Calculated properties

Within r2SCAN+rVV10 shifted to the HSE06 gap, C<sub>11</sub>H<sub>14</sub>ClN<sub>3</sub>O<sub>2</sub>S (space group P-1) is found to have a photon energy at which the direct absorption coefficient reaches 1 μm⁻¹ of 4.39 eV, a calculated offset of the absorption onset above the band gap of 0.07 eV, a photon energy at which the direct absorption coefficient reaches 10 μm⁻¹ of 4.43 eV, an optical absorption coefficient for vertical transitions at a wavelength of 589 nm of 0.00 per μm and an ideal solar cell efficiency for a 0.5 μm thick absorber with direct absorption only of 0.0 %.
Mg<sub>5</sub>ZrPd<sub>6</sub> (space group Immm) was studied in r2SCAN, where its real part of the dielectric constant at a wavelength of 633 nm equals -8.6 and its dielectric loss factor ε″ at 633 nm wavelength equals 14.
Measurements on SiO2 (amorphous) find a refractive index of 1.46 (infrared). Measurements on SiO2 (quartz, P3121) find a size of the birefringence of 0.009 (approximate value). Measurements on SiO2 (α-quartz, P3121) find an electronic permittivity of 2.4. Within r2SCAN shifted to the HSE06 gap, SiO<sub>2</sub> (space group Ima2) is found to have a RI (long-wavelength limit) of 1.39, a high-frequency dielectric constant of 1.93, an index of refraction n for 589 nm light of 1.40, a long-wavelength Δn of 0.001, a refractive-index anisotropy at 589 nm of 0.001 and a V<sub>d</sub> of 87.
Within r2SCAN+rVV10, CsSrLaBr<sub>6</sub> (space group P-31c) is found to have a size of the Sr NMR quadrupolar coupling C<sub>Q</sub> of 1.52 MHz, a highest Sr NQR frequency of 0.254 MHz, a principal EFG component V<sub>zz</sub> at the La site of -1.02 ×10²¹ V/m², an asymmetry parameter of the electric field gradient at La of 0.00, a size of the La NMR quadrupolar coupling C<sub>Q</sub> of 5.08 MHz and a highest La NQR frequency of 1.09 MHz.
Within r2SCAN, VPd<sub>5</sub>Cu<sub>2</sub> (space group Pbam) is found to have a principal EFG component V<sub>zz</sub> at the V site of 2.04 ×10²¹ V/m², an asymmetry parameter of the electric field gradient at V of 0.99, a size of the V NMR quadrupolar coupling C<sub>Q</sub> of 2.56 MHz, a highest V NQR frequency of 0.491 MHz, a principal EFG component V<sub>zz</sub> at the Cu site of -1.47 ×10²¹ V/m² and an asymmetry parameter of the electric field gradient at Cu of 0.12.
RhPuF6 (space group R-3) was studied in r2SCAN, where its E_above_hull equals 120 meV atom⁻¹, its cohesive energy E<sub>c</sub> equals 4.66 eV per atom, its density equals 6.34 g/cm3 and its DFT+SOC formation energy equals -2.904 eV per atom.
Within r2SCAN + SOC, Ra<sub>3</sub>Y<sub>2</sub>MoO<sub>9</sub> (space group P-3m1) is found to have a valence-band spin-orbit splitting Δ<sub>SO</sub> of 0.066 eV, a SOC-induced valence-band spin splitting of 0.00 meV, a valence-band spin-splitting coefficient α of 0.00 eV Å, a spin-splitting energy ΔE (CB) of 0.00 meV and a conduction-band spin-splitting coefficient α of 0.00 eV Å.
Within r2SCAN, Hf<sub>3</sub>Ta<sub>3</sub>FeGa<sub>2</sub> (space group P-62m) is found to have a ρλ along the worst axis of 46.1 ×10⁻¹⁶ Ω m².
WSe4Cl (space group P-1) was studied in r2SCAN+rVV10, where its calculated band gap equals 1.30 eV.
Within r2SCAN, Ra<sub>2</sub>EuUO<sub>6</sub> (space group P2<sub>1</sub>/c) is found to have a total magnetic moment per atom of 0.70 μB per atom.
AcBi3S6 (space group P21/m) was studied in r2SCAN+rVV10, where its average atomic basin volume of bismuth from Bader analysis equals 22.6 Å³, its average atomic basin volume of actinium from Bader analysis equals 23.6 Å³ and its average atomic basin volume of sulfur from Bader analysis equals 29.1 Å³.
Within r2SCAN+U+rVV10, KMnICl<sub>2</sub> (space group P2<sub>1</sub>/m) is found to have a shortest Mn–Cl bond length of 2.33 Å, a shortest Mn–I bond length of 2.72 Å and a shortest K–Cl bond length of 3.10 Å.
Within r2SCAN, Ba<sub>2</sub>RuH<sub>6</sub> (space group Fm-3m) is found to have a dE_g/dP of 16.1 meV/GPa, a calculated band-gap deformation potential dE_g/d ln V of -0.72 eV, a calculated logarithmic volume derivative of the minimum direct bandgap of -1.53 eV and a K of 44.6 GPa.
ScAm<sub>2</sub>NbO<sub>6</sub> (space group P2<sub>1</sub>/c) was studied in r2SCAN, where its m* of holes at 2° from the a-axis equals 5.6 m_0, its hole effective mass at 2° from the normal to the ab plane equals 14 m_0 and its hole eff. mass (b direction) equals 14 m_0.
Experiment gives HfO2 (monoclinic, P21/c) a refractive index of 1.89 (film, at 630 nm, sputtered 180 min, 780 nm thick, spectrophotometry). Experiment gives HfO2 (phase not stated) an electronic permittivity of 4 (from refractive index squared). Within r2SCAN shifted to the HSE06 gap, monoclinic HfO<sub>2</sub> (space group P2<sub>1</sub>/c) is found to have a RI (long-wavelength limit) of 2.06, a high-frequency dielectric constant of 4.26, an index of refraction n for 589 nm light of 2.10, a long-wavelength Δn of 0.070, a refractive-index anisotropy at 589 nm of 0.074 and a V<sub>d</sub> of 49.
PbYGaCl6 (space group P42nm) was studied in r2SCAN+rVV10 shifted to the HSE06 gap, where its photon energy at which the direct absorption coefficient reaches 1 μm⁻¹ equals 4.17 eV, its calculated offset of the absorption onset above the band gap equals 0.13 eV, its photon energy at which the direct absorption coefficient reaches 10 μm⁻¹ equals 4.46 eV, its optical absorption coefficient for vertical transitions at a wavelength of 589 nm equals 0.00 per μm and its ideal solar cell efficiency for a 0.5 μm thick absorber with direct absorption only equals 0.0 %.
KCuCl<sub>2</sub> (space group R-3m) was studied in r2SCAN+rVV10 shifted to the HSE06 gap, where its index of refraction at 589 nm for light polarized perpendicular to the c-axis equals 1.52 and its index of refraction for c-polarized light (589 nm) equals 1.61.
Within r2SCAN, YMnIrGe<sub>2</sub> (space group I-4m2) is found to have a ⟨q<sub>Bader</sub>⟩(Y) of 1.71 e, a ⟨q<sub>Bader</sub>⟩(Mn) of 0.66 e, a ⟨q<sub>Bader</sub>⟩(Ir) of -1.25 e and a ⟨q<sub>Bader</sub>⟩(Ge) of -0.56 e.
Within r2SCAN+rVV10, C<sub>16</sub>H<sub>12</sub>N<sub>6</sub>Pd (space group P2<sub>1</sub>/c) is found to have a ΔE<sub>f</sub> of 0.06 eV per atom.
RbNa<sub>2</sub>AgBr<sub>4</sub> (space group Cmcm) was studied in r2SCAN+rVV10, where its effective mass of electrons along the crystallographic a axis equals 0.34 m_0, its electron effective mass along c equals 0.40 m_0 and its effective mass of electrons along the crystallographic b axis equals 0.41 m_0.
Within r2SCAN+rVV10, RbCeCuSe<sub>3</sub> (space group Cmcm) is found to have a shortest Cu–Se bond length of 2.42 Å, a shortest Ce–Se bond length of 2.83 Å and a shortest Rb–Se bond length of 3.41 Å.
Within r2SCAN, MgIrGe (space group P-62m) is found to have an Ir 5d partial density of states at the Fermi level per eV per Ir atom of 0.33, a Ge 4s partial density of states at the Fermi level per eV per Ge atom of 0.025 and a Ge 4p partial density of states at the Fermi level per eV per Ge atom of 0.34.
As measured, LaAlO3 (perovskite, R-3c) has an electronic permittivity of 4.51 (single crystal, FTIR reflectivity with factorized TO-LO fit). As measured, LaAlO3 (phase not stated) has a refractive index of 4.98 (at 299792 nm, at 1 THz). LaAlO<sub>3</sub> (space group C2/c) was studied in r2SCAN shifted to the HSE06 gap, where its RI (long-wavelength limit) equals 1.81, its high-frequency dielectric constant equals 3.29, its index of refraction n for 589 nm light equals 1.84, its long-wavelength Δn equals 0.082, its refractive-index anisotropy at 589 nm equals 0.086 and its V<sub>d</sub> equals 48.
MgRu<sub>2</sub>Al<sub>3</sub> (space group P4/mmm) was studied in r2SCAN, where its unscreened free-carrier plasma energy ħω_p equals 4.36 eV, its minimum unscreened ħω_p over polarizations equals 3.46 eV, its lowest volume plasmon energy E<sub>p</sub> equals 19.52 eV, its total solar absorptance of an opaque surface equals 50 %, its light transmittance τ<sub>v</sub> of a 10 nm layer equals 23 % and its hyperbolic window width equals 0.04 eV.
Within r2SCAN, Cu<sub>2</sub>CdSiTeS<sub>3</sub> (space group Cm) is found to have a principal EFG component V<sub>zz</sub> at the Si site of -0.28 ×10²¹ V/m², an asymmetry parameter of the electric field gradient at Si of 0.67, a principal EFG component V<sub>zz</sub> at the Te site of 37.4 ×10²¹ V/m² and an asymmetry parameter of the electric field gradient at Te of 0.51.
Na<sub>2</sub>GdOsO<sub>6</sub> (space group C2/m) was studied in r2SCAN, where its total magnetic moment per atom equals 0.00 μB per atom.
Within r2SCAN+rVV10, SrLaRh (space group P3m1) is found to have an atomic volume of 34.7 A^3/atom.
Within r2SCAN, Mg14VZn (space group P-6m2) is found to have a density of states at the Fermi level of 0.33 per eV per atom.
Within r2SCAN, BaMg<sub>2</sub>GeSi (space group I4mm) is found to have a σ<sub>abs</sub>/V for a small spherical nanoparticle in water at λ = 400–700 nm of 11 μm²/μm³ and a σ<sub>abs</sub>/V for a small spherical nanoparticle in water at λ = 700–1350 nm of 3.0 μm²/μm³.
BaSb<sub>2</sub>Se<sub>4</sub> (space group Cc) was studied in r2SCAN+rVV10, where its shortest Sb–Se bond length equals 2.60 Å and its shortest Ba–Se bond length equals 3.21 Å.
K2Cu3US5 (space group Cmcm) was studied in r2SCAN, where its G equals 21.9 GPa, its elastic modulus (E) equals 55.2 GPa, its Poisson's ratio ν equals 0.26, its density equals 4.58 g/cm3, its K equals 37.0 GPa and its universal elastic anisotropy (A<sub>U</sub>) equals 0.77.
Within r2SCAN, V<sub>3</sub>CrIr<sub>4</sub> (space group Cmmm) is found to have a magnetization of 0.023 T and a P(E<sub>F</sub>) of 12 %.